First-principles data

Task: estimate the DFT (LDA) result for the (11-20) face of AlBAs2 [No. 160] (9.1 Å thick).
Answer: conduction band minimum below the vacuum level 4.75 eV

Q: What does DFT-r2SCAN give for Pd2K3CsCl8 [No. 69] (remark: doubtful: it includes the strain energy of another functional's geometry)?
A: The enthalpy of mixing ΔH_mix from the P4/mmm end members Cs2PdCl4 and K2PdCl4 is 7.816 meV/atom.

Q: What does rSCAN give for the (11-20) face of NbTiC2 [No. 166] (6.2 Å thick)?
A: The electronic density of states near the Fermi level (within about 0.2 eV) is 0.517 states/eV per atom.

Task: estimate the DFT-PBEsol result for the (11-20) surface of GaAlNAs [P3m1] (3.6 Å film).
Answer: calculated direct gap Eg,dir 2.246 eV

Task: estimate the RPBE result for the (10-10) face of hcp cobalt (8.5 Å thick).
Answer: magnetic moment 1.67 Bohr magnetons per atom

Task: estimate the DFT-PBEsol result for Fe2YSi2 [No. 139].
Answer: formation enthalpy -0.76 eV per atom

Q: What does DFT-PBEsol give for a neutral O vacancy in aluminium phosphate [No. 82] (48-atom supercell at -1% (001) epitaxial strain)?
A: The maximum displacement of a host atom from its unrelaxed position is 0.696 Å.

Q: What does revTPSS give for a neutral B interstitial in AuBe [P213] (32-atom cell)?
A: The electronic density of states near the Fermi level (within about 0.4 eV) is 0.152 states/eV per atom.

Task: estimate the DFT-PBE result for a neutral Se vacancy (next to 3 Mo) in VMoS2Se2 [No. 156] (vs. pure elements, 24 atoms/cell) (remark: doubtful: it includes the strain energy of another functional's geometry).
Answer: formation enthalpy 2.23 eV

Q: What does DFT (LDA) give for a sheet of BN [Fmm2] (1 layer)?
A: The valence band maximum below the vacuum level is 6.06 eV.

Task: estimate the DFT-r2SCAN result for Ta2ScYO8 [No. 3] (remark: doubtful).
Answer: directional harmonic mean hole mass ⟨1/mh*⟩⁻¹ 2.734 m_0

Task: estimate the rVV10 result for a 2D sheet of brucite H2MgO2 [No. 164] (4-layer stack).
Answer: cleaving energy 0.57 J/m²

Task: estimate the PBEsol+D3(BJ) result for a 2D sheet of magnesium aluminum hydride [No. 164] (1-layer).
Answer: cleaving energy 0.49 J/m²

Task: estimate the DFT-PBE result for Cu2SeO5 [No. 12].
Answer: formation enthalpy -0.54 eV per atom

Q: What does DFT-PBEsol give for the (110) face of tantalum dioxide [No. 141] (5.7 Å thick)?
A: The electron work function is 3.79 eV.

Task: estimate the DFT-PBE result for a 2D sheet of hafnium pentatelluride (remark: doubtful: the k-points may have missed a band edge, or a crossing of bands).
Answer: valence band maximum below the vacuum level 4.47 eV

Q: What does DFT-r2SCAN give for the (11-20) face of Ga3In2As4Sb [No. 160] (4.2 Å thick)?
A: The average distance from each atom to its closest neighbor is 2.465 Å, the film thickness t from the outermost nuclear positions is 2.939 Å and the minimum nearest-neighbour distance is 2.391 Å.

Q: What does DFT-PBE give for a (001) film of PtGa (about 8 Å thick)?
A: The electronic density of states near the Fermi level (within about 0.2 eV) is 0.323 states/eV per atom.

Q: What does AM05 give for the (11-20) face of AlGa4P2As3 [No. 160] (7.8 Å thick)?
A: The calculated direct gap Eg,dir is 1.531 eV.

Task: estimate the DFT-PBE result for a N-for-C substitution (next to 1 Si) in PbSiC2 [No. 156] (dopant: N, 6.25%).
Answer: length of lattice vector a 3.407 Å, c lattice constant 11.47 Å, average nearest-neighbor distance at the doped site 1.754 Å and atomic volume change ΔΩ/Ω0 0.018 %

In the lab, bulk Sn (Fd-3m) shows a band gap of 0 eV (at an unstated temperature).
Task: estimate the DFT-r2SCAN result for the (0001) face of hexagonal diamond tin (H-terminated 15.1 Å slab) (remark: doubtful: the gap is so narrow that the bands may be crossed or inverted).
Answer: calculated direct gap Eg,dir 0.035 eV

Task: estimate the DFT-PBEsol result for a P-for-O substitution in rutile germania (dopant: P, 6.25%).
Answer: total magnetization of the cell 0.969 μB and largest single-site spin moment (m_max) 0.326 μB

Q: What does DFT-PBEsol give for the (11-20) face of Co2Fe [No. 187] (4.9 Å thick)?
A: The electronic density of states near the Fermi level (within about 0.2 eV) is 1.043 states/eV per atom, the spin polarization near the Fermi level is -70.04 % and the largest single-site spin moment (m_max) is 2.842 μB.

Task: estimate the MACE-MPA-0+D3(BJ) (machine-learned potential) result for Na2Sb2Te3Se [No. 6].
Answer: bulk modulus K 34 GPa